We ran PBEsol on the (111) surface of VPd3 in Pm-3m (11.1 Å film) and found that its work function is 5.02 eV.
We ran r²SCAN on a (10$\bar{1}$0) slab of Al$_{2}$Fe$_{3}$Si in P6$_{3}$/mmc (slab thickness = 4.1 Å) and found that its surface energy is 1.93 J/m².
We ran HISS on a (110) slab of CuAu$_{2}$Pd$_{2}$ in C2/m (slab thickness = 14.1 Å) and found that its work function is 4.94 eV.
When a neutral P-on-S antisite in Cs3PS3 in R3m (28-atom cell) is calculated with r²SCAN, the net spin moment of the cell is 1 μB and the largest spin moment on one atom is 0.176 μB.
When a Ti atom occupying a U lattice site (Ti$_\text{U}$) in perovskite UKO$_{3}$ (substituted fraction x = 1/7) is calculated with PBEsol, the net spin moment of the cell is 5 μB and the largest spin moment on one atom is 0.703 μB.
We ran PBEsol on a thin (110)-oriented layer of FeLiCs$_{2}$Cl$_{6}$ (thickness ~14 Å, F replacing the outermost Cl atoms) and found that its mean distance to the nearest neighbour is 2.490 Å, its height between the outermost atoms is 12.88 Å and its distance from a replaced site to the nearest atom of the rest of the film is 1.839 Å.
We ran HSE06 on Zn$_{2}$MgO$_{3}$ in Pm and found that its computed widest gap near the Fermi level is 3.122 eV and its computed gap between filled and empty levels is 3.122 eV. In the lab, Zn2MgO3 (alloy, P63mc) shows a band gap of 3.99 eV (film, optical transmission).
We ran HSE06 on Mg3Ga in R-3m and found that its computed band gap is 0.00 eV.
When a (110) slab of SnPd$_{8}$ in I4/mmm (slab thickness = 11.7 Å) is calculated with TM (remark: doubtful: it includes the strain energy of another functional's geometry), the surface energy is 2.04 J/m².
We ran r²SCAN on a (010) slab of CrNb$_{5}$ in Cmmm (slab thickness = 13.4 Å) and found that its work function is 4.54 eV.
When RuO2 in Pa-3 is calculated with BEEF-vdW, the density of states within about 0.4 eV of the Fermi level is 0.559 states/eV per atom.
When a neutral Si vacancy in Y3AuAl3Si2 in P31m (27-atom cell) is calculated with PBEsol, the density of states within about 0.4 eV of the Fermi level is 0.454 states/eV per atom.
We ran LDA (VWN) on a N atom occupying an O lattice site (N$_\text{O}$) in RhKO$_{2}$ in R$\bar{3}$m (25% N substitution) (remark: doubtful: the moment doesn't fit the electron count, so bands are partly filled on this k-mesh) and found that its computed widest gap near the Fermi level is 0.847 eV and its computed gap between filled and empty levels is 0.000 eV.
We ran AM05 on Mg14ZnSi in P-6m2 and found that its density of states within about 0.4 eV of the Fermi level is 0.410 states/eV per atom.
When AlTa$_{4}$C$_{3}$ MAX phase is calculated with LDA, the density of states within about 0.4 eV of the Fermi level is 0.310 states/eV per atom.
When the neutral Mo vacancy (Vac$_\text{Mo}$) in VMo$_{2}$O$_{6}$ in P4$_{2}$/mnm (cell size N$_{atoms}$ = 36) is calculated with r²SCAN, the mean outward shift of the defect site's first shell of neighbours is 0.099 Å and the largest shift of a host atom is 0.365 Å.
We ran r²SCAN on a Lu atom occupying a Pt lattice site (Lu$_\text{Pt}$) in Cu$_{3}$Pt in Pm$\bar{3}$m (substituted fraction x = 1/8) and found that its substitution energy is 0.41 eV.
When a N atom occupying a S lattice site (N$_\text{S}$) (8-fold site) in HgRb$_{6}$S$_{4}$ in P6$_{3}$mc (substituted fraction x = 1/16) is calculated with LDA, the net spin moment of the cell is 1 μB and the largest spin moment on one atom is 0.911 μB.
We ran r2SCAN+D4 on Br substituting for Se (site 2 of 2) in InGa5Se2S4 in Cm (1 in 6) and found that its computed widest gap near the Fermi level is 1.515 eV and its computed gap between filled and empty levels is 0.000 eV.
We ran TASK on K2CdSnS4 in I-42m and found that its computed band gap is 3.66 eV. In experiments on K2CdSnS4 (monoclinic), the band gap is 2.2 eV.
We ran PBEsol on a Cl atom occupying an O lattice site (Cl$_\text{O}$) (next to 4 Ga) in Ga$_{5}$CuO$_{8}$ in F$\bar{4}$3m (substituted fraction x = 1/16) and found that its density of states within about 0.4 eV of the Fermi level is 0.116 states/eV per atom, its net spin moment of the cell is 0.000 μB and its largest spin moment on one atom is 0.000 μB.
When neutral antisite Ru on the Al sublattice (Ru$_\text{Al}$) (next to 4 Rh and 4 Ru) in Al$_{6}$CoRh$_{3}$Ru$_{2}$ in I4/mmm (cell size N$_{atoms}$ = 24) is calculated with HSE12s (remark: doubtful), the net spin moment of the cell is 5.316 μB.
When CdBiS2Cl in C2/m is calculated with r²SCAN, the volume is 24.3 Å³ per atom. When CdBiS2Cl (Pnma) is measured, the volume is 23.76 Å³/atom (293 K, diffraction).
We ran TASK on neutral antisite Cr on the P sublattice (Cr$_\text{P}$) (6-fold site) in Cr$_{6}$MgP$_{4}$ in P$\bar{6}$m2 (cell size N$_{atoms}$ = 33) (remark: doubtful) and found that its density of states within about 0.4 eV of the Fermi level is 0.663 states/eV per atom, its spin polarisation near the Fermi level is 16.19 %, its net spin moment of the cell is 30.18 μB and its largest spin moment on one atom is 2.829 μB.
When BiSb3S2Te4 in Pm is calculated with rev-vdW-DF2 (remark: doubtful: the gap is so narrow that the bands may be inverted), the mean electron mass is 0.16 electron masses.
When a Sc atom occupying a Zr lattice site (Sc$_\text{Zr}$) in PdZrSi in Pnma (substituted fraction x = 1/8) is calculated with TPSS (remark: doubtful: it includes the strain energy of another functional's geometry), the substitution energy is 0.23 eV.
We ran PBEsol on Al$_{6}$ZnMgEu$_{2}$ in C222 and found that its computed band gap is 0.00 eV.
When a (11$\bar{2}$0) slab of TaKO$_{3}$ in R$\bar{3}$ (slab thickness = 8.1 Å) is calculated with TM, the ionization potential is 6.36 eV.
We ran r²SCAN on the (010) surface of Li2O in Pnma (7.7 Å film) and found that its electron affinity is 0.97 eV.
We ran optB86b-vdW on CuPdV$_{3}$ in I4mm (remark: doubtful: it includes the strain energy of another functional's geometry) and found that its energy of formation is -0.11 eV per atom.
We ran SOGGA on a (11$\bar{2}$0) slab of Pt$_{3}$Co in R$\bar{3}$m (slab thickness = 8.2 Å) and found that its net moment is 0.76 μB per atom.
When a Sb atom occupying a Sn lattice site (Sb$_\text{Sn}$) (site 4 of 5) in Sn$_{7}$Ge$_{2}$Si$_{7}$ in P2 (substituted fraction x = 1/14) is calculated with r2SCAN+SOC (remark: doubtful: it includes the strain energy of another functional's geometry), the substitution energy is 0.68 eV.